DFT results

HSE06 run on monoclinic GeSi2S6 (C2/c, monoclinic) finished: theoretical smallest direct gap = 2.77 eV, bandgap calculated with spin–orbit coupling (SOC) = 2.77 eV, theoretical density = 2.55 g/cm3, energy relative to competing phases = 94 meV per atom
HSE06 run on tetragonal elemental nitrogen (P4_2/mnm, tetragonal) finished: theoretical smallest direct gap = 9.39 eV; vs observed: N2 (Pa-3): optical gap = 8.5 eV (film, 6 K, VUV absorption)